Experiment gives Ba2InSmTe5 (Cmc21) a = 4.535, b = 20.151, c = 14.086 Å (153 K, diffraction, on the paper's own axes).
Task: estimate the PBE result for Ba2InSmTe5 [Cmc2_1].
Answer: a-axis lattice constant 4.605 Å, unit-cell parameter b 20.657 Å and c lattice constant 14.284 Å

As measured, K3B6O10Cl (R3m) has a = 10.062, c = 8.836 Å (293 K, diffraction).
Task: estimate the r2SCAN0 result for K3B6O10Cl (KBOC) [R3m].
Answer: a-axis lattice constant 10.021 Å and c lattice constant 8.831 Å

Experimentally, Ag5CsTe3 (P42/mnm) has a = 14.67, c = 4.6 Å.
Q: What does BLYP give for Ag5CsTe3 [P4_2/mnm] (remark: it relaxed far from the starting structure)?
A: The a-axis lattice constant is 15.548 Å and the c lattice constant is 4.921 Å.

Task: estimate the vdW-DF3-opt2 result for Pt3Ta [P2_1/m].
Answer: a-axis lattice constant 4.899 Å, unit-cell parameter b 5.569 Å, c lattice constant 9.334 Å and β 100.62 °

Q: What does r2SCANh give for Ca2Ta2O7 [C2]?
A: The a-axis lattice constant is 12.697 Å, the unit-cell parameter b is 7.367 Å, the c lattice constant is 42.424 Å and the β is 95.71 °.

Experiment gives NbNi2Sn (Fm-3m) a = 6.157 Å (experimental value quoted from Waki et al.).
Task: estimate the optB86b-vdW result for Heusler NbNi2Sn.
Answer: a-axis lattice constant 6.158 Å

In experiments on HfGeO4 (I41/a), a = 4.849 Å (scheelite, X-ray diffraction).
Q: What does PBEsol give for HfGeO4 [I41/a]?
A: The a-axis lattice constant is 4.853 Å and the c lattice constant is 10.482 Å.

As measured, PbTiO3 (P4mm) has a = 3.896, c = 4.144 Å (tetragonal perovskite, 298 K).
Task: estimate the vdW-DF3-opt2 result for macedonite (PTO).
Answer: a-axis lattice constant 3.892 Å and c lattice constant 4.216 Å

Experimentally, BN (F-43m) has a = 3.615 Å (zincblende, 298 K).
Task: estimate the r2SCANh result for c-boron nitride.
Answer: a-axis lattice constant 3.602 Å

Experiment gives NbFeSb (F-43m) a = 5.95 Å (half-Heusler, ceramic).
Task: estimate the PBE+U result for NbFeSb (niobium iron antimonide) [F-43m].
Answer: a-axis lattice constant 5.947 Å

Measurements on CeC2 (I4/mmm) find a = 3.88, c = 6.49 Å (C11).
Q: What does revPBE give for tetragonal cerium dicarbide [I4/mmm]?
A: The a-axis lattice constant is 3.800 Å and the c lattice constant is 6.341 Å.

When ErFeO3 (Pnma) is measured, a = 5.593, b = 7.602, c = 5.269 Å (295 K, powder XRD, on the paper's own axes).
Q: What does r2SCAN+U give for ErFeO3 (erbium orthoferrite) [Pnma]?
A: The a-axis lattice constant is 5.573 Å, the unit-cell parameter b is 7.587 Å and the c lattice constant is 5.229 Å.

Experiment gives OsB2 (Pmmn) a = 4.684, b = 2.871, c = 4.075 Å (on the paper's own axes).
Task: estimate the BEEF-vdW result for orthorhombic OsB2 [Pmmn].
Answer: a-axis lattice constant 2.887 Å, unit-cell parameter b 4.697 Å and c lattice constant 4.098 Å

In the lab, InI (Cmcm) shows a = 4.75, b = 12.76, c = 4.91 Å (diffraction, on the paper's own axes).
Q: What does r2SCAN give for InI (indium(I) iodide) [Cmcm]?
A: The a-axis lattice constant is 4.875 Å and the c lattice constant is 4.816 Å.

When CuCl (F-43m) is measured, a = 5.416 Å (sphalerite, 298 K).
Q: What does vdW-DF3-opt2 give for zincblende copper(I) chloride [F-43m]?
A: The a-axis lattice constant is 5.365 Å.

Experimentally, SrSeO4 (P21/c) has b = 7.34 Å (single crystal, single-crystal X-ray diffraction, on the paper's own axes).
Q: What does rev-vdW-DF2 give for monazite-type strontium selenate?
A: The a-axis lattice constant is 6.891 Å, the unit-cell parameter b is 7.375 Å, the c lattice constant is 8.688 Å and the β is 127.08 °.

In experiments on Ba2SiO4 (Pnma), a = 7.513, b = 5.772, c = 10.225 Å (diffraction, on the paper's own axes).
Task: estimate the HSEsol result for orthorhombic barium orthosilicate.
Answer: a-axis lattice constant 7.434 Å, unit-cell parameter b 5.735 Å and c lattice constant 10.156 Å

As measured, HfZn2 (Fd-3m) has a = 7.32 Å (diffraction).
Q: What does rev-vdW-DF2 give for cubic Laves phase HfZn2?
A: The a-axis lattice constant is 7.286 Å.

When AuTeI (P21/c) is measured, a = 7.313, b = 7.624, c = 7.255 Å (crystal structure determination, on the paper's own axes).
Task: estimate the PBE+D3 result for AuTeI [P21/c].
Answer: a-axis lattice constant 7.025 Å, unit-cell parameter b 7.536 Å, c lattice constant 7.433 Å and β 105.46 °

As measured, FeLa4S10Sb2 (Pbcm) has a = 15.066, b = 7.59, c = 13.341 Å (293 K, diffraction, on the paper's own axes).
Task: estimate the r2SCAN0 result for FeLa4S10Sb2 [Pbcm].
Answer: a-axis lattice constant 15.078 Å, unit-cell parameter b 7.664 Å and c lattice constant 13.414 Å

Experimentally, CdCu3O12Ti4 (Im-3) has a = 7.39 Å (diffraction).
Q: What does HSE06 give for CdCu3O12Ti4 [Im-3]?
A: The a-axis lattice constant is 7.372 Å.

Measurements on MgH2 (P42/mnm) find a = 4.517, c = 3.021 Å.
Q: What does r2SCAN give for α-MgH2 [P42/mnm]?
A: The a-axis lattice constant is 4.484 Å and the c lattice constant is 2.997 Å.

As measured, Tl6SI4 (P4/mnc) has a = 9.176, c = 9.588 Å (293 K, diffraction).
Q: What does PBEsol give for Tl6SI4 [P4/mnc]?
A: The a-axis lattice constant is 9.054 Å and the c lattice constant is 9.561 Å.

As measured, MnFe2O4 (Fd-3m) has a = 8.5 Å (spinel, bulk).
Task: estimate the revPBE result for jacobsite (manganese ferrite).
Answer: a-axis lattice constant 8.529 Å